Simulation summary

A Zr substitutional on Ti (Zr$_\text{Ti}$) (3-fold site) in alpha-Ti$_3$C$_2$Si (substituted fraction x = 1/24) was studied in DFT (r2SCAN), where its a-axis lattice constant equals 3.080 Å, its c lattice constant equals 17.74 Å, its average nearest-neighbor distance at the 3-coordinate dopant site equals 2.219 Å and its volumetric strain based on volume per atom equals 1.173 %.
orthorhombic Cu$_3$Ti (space group Pmmn) was studied in DFT (PBEsol), where its average volume per atom equals 12.4 Å3/atom.
Within PBEsol+D3(BJ), a neutral Ba vacancy (V$_\text{Ba}$) in hexagonal ordered Ba$_{0.5}$Ca$_{0.5}$GaSi (space group P6$_3$/mmc) (36-atom simulation cell) is found to have an electronic density of states near the Fermi level (within about 0.4 eV) of 0.353 states/eV per atom.
Within EV93, the (11$\bar{2}$0) face of rhombohedral ZnSnSbBi (space group R3m) (6.8 Å thick layer) is found to have an electronic density of states near the Fermi level (within about 0.2 eV) of 0.595 states/eV per atom.
Within DFT (r2SCAN), the (010) face of orthorhombic Ni$_2$CoVSi$_5$ (space group Imm2) (5.7 Å thick layer) is found to have an electronic density of states near the Fermi level (within about 0.2 eV) of 0.529 states/eV per atom.
Within vdW-DF, the (100) face of tetragonal NiPtRhW (space group I$\bar{4}$m2) (9.5 Å thick layer) is found to have an E$_{vac}$ − E$_F$ of 4.83 eV.
Within hybrid DFT (HSE06), orthorhombic BiLi$_9$Sb$_2$ (space group Immm) is found to have an average volume per atom of 17.7 Å3/atom.
tetragonal ordered Sr$_{0.75}$Ca$_{0.25}$S (space group P4/mmm) was studied in vdW-DF2 (remark: doubtful: it includes the strain energy of another functional's geometry), where its formation energy from the elements equals -2.44 eV per atom.
Within DFT (LDA), Se substituting for As in K2CaMgAs2 (space group P-4m2) (1 in 8) (remark: doubtful: it includes the strain energy of another functional's geometry) is found to have a substitutional energy of -0.37 eV.
Within r²SCAN+D3(BJ)-ATM, an Ir substitutional on vanadium (Ir$_\text{V}$) in orthorhombic VMgO$_3$ (space group Cmcm) (substituted fraction x = 1/6) is found to have a net spin magnetisation per cell of 4 Bohr magnetons and a maximum site-projected spin moment of 0.782 Bohr magnetons.
monoclinic BaLi$_2$SiSSe$_3$ (space group Cm) was studied in DFT (LDA), where its average volume per atom equals 22.9 Å3/atom.
Within PBEsol+DMFT, tetragonal NbY$_4$N$_5$ (space group I4) is found to have a long-time d-shell moment in the paramagnet (maximum over sites) of 0.139 Bohr magnetons, a max. d-shell μ$_{inst}$ of 1.580 Bohr magnetons and a quasiparticle mass renormalization of 1.079.
A free-standing 2D crystal of gamma-InSe (2L) was studied in r²SCAN+rVV10, where its EA equals 4.46 eV. Experimentally, InSe (layered, R3m) has an electron affinity of 4.45 eV (few layers).
A neutral F vacancy (V$_\text{F}$) in trigonal FeRaLiF$_6$ (space group P312) (27-atom supercell, elemental reference states) was studied in DFT (PBEsol), where its defect formation enthalpy ΔH$_f$ equals 3.66 eV.
Within DFT (PBEsol), tetragonal Mo$_2$TaC$_2$ (space group P4/mbm) is found to have a bulk modulus B of 325 GPa.
Within DFT (r2SCAN), Ta4NbW3Ir2 (space group Amm2) (remark: doubtful: the cell and its end members may not have kept one structure) is found to have an E$_{mix}$ (ref. Ta$_2$W$_2$Ir and Ta$_2$Nb$_2$Ir, both I4/mmm) of -22.30 meV per atom.
Within DFT (PBEsol), trigonal Mo$_4$Nb$_5$ (space group P$\bar{3}$m1) is found to have an elastic Debye temperature θ$_D$ of 388.0 K.
An Ag substitutional on Zn (Ag$_\text{Zn}$) in tetragonal In$_2$ZnNiRh$_4$ (space group P4/mmm) (substituted fraction x = 1/4) was studied in PBEsol+DMFT, where its long-time d-shell moment in the paramagnet (maximum over sites) equals 0.762 Bohr magnetons and its max. d-shell μ$_{inst}$ equals 1.161 Bohr magnetons.
Within DFT (PBEsol), the (010) surface of Cd4SSe3 (space group C2/m) (9.8 Å film) is found to have a computed electronic band gap of 0.00 eV.
tetragonal ZnCoMn$_2$ (space group P4mm) was studied in v2-sregTM, where its computed electronic band gap equals 0.00 eV.
HfNi6Sb (space group P4/mmm) was studied in hybrid DFT (HSE06), where its electronic density of states near the Fermi level (within about 0.4 eV) equals 0.352 states/eV per atom.
Within PET-OMAD-S (machine-learned potential), orthorhombic Mo$_6$W$_5$V (space group Immm) (remark: without LO-TO splitting) is found to have an ω$_{max}$(Γ) of 256 cm-1.
A neutral Ni vacancy (V$_\text{Ni}$) in rhombohedral Ni$_3$IrSi$_4$ (space group R3) (32-atom supercell, elemental reference states) was studied in DFT (r2SCAN), where its defect formation enthalpy ΔH$_f$ equals 0.91 eV.
The (010) surface of Eu2CN2Cl2 (space group C2/m) (10.3 Å film) was studied in hybrid DFT (HSE06), where its maximum site-projected spin moment equals 6.859 Bohr magnetons.